Computed values

formula, space group, experiment, functional, result
TiO2, P-31m, "TiO2 (rutile, P42/mnm): electronic permittivity 7.37 (weighted mean over directions)", HSE06, "electronic permittivity 6.09; lowest optical vibration at Γ -186 cm⁻¹; highest vibration at Γ, with the longitudinal shift 822 cm⁻¹"
HfNb5InSb, Pmm2, -, r2SCAN, energy of formation -0.2 eV/atom
Ca4Pb6Si6O21Cl2, P63/m, -, r2SCAN+rVV10, energy of formation -2.7 eV/atom
MgNb2O6, P42/mnm, "MgNb2O6 (Pbcn): formation enthalpy -2576 kJ/mol, or -2.966 eV/atom (powder, DSC heat of reaction of MgO with Nb2O5)", r2SCAN, energy of formation -3.0 eV/atom
Sr3PbSeS3, P4/nmm, -, r2SCAN+rVV10, energy of formation -2.0 eV/atom
Sr5As4, Cmce, -, r2SCAN+rVV10, shear modulus 26 GPa; Young's modulus 65 GPa
Sc5ZrN4, C2/m, -, r2SCAN, shear modulus 108 GPa; Young's modulus 262 GPa
K2MgSiO4, Pca21, -, r2SCAN+rVV10, energy of formation -2.7 eV/atom
Ca4SnTe5, R-3m, -, r2SCAN+rVV10, bulk modulus 42 GPa
Li4RuGa2, R-3m, -, "r2SCAN, at 300 K with vibrations", volume at 300 K with vibrations by r2SCAN 15.04 Å³ per atom
BiAsO4, C2/c, -, r2SCAN+rVV10, shear modulus 86 GPa; Young's modulus 216 GPa
CuMgAuSiTe4, I-4, -, HSE06+D3, calculated band gap 1.5 eV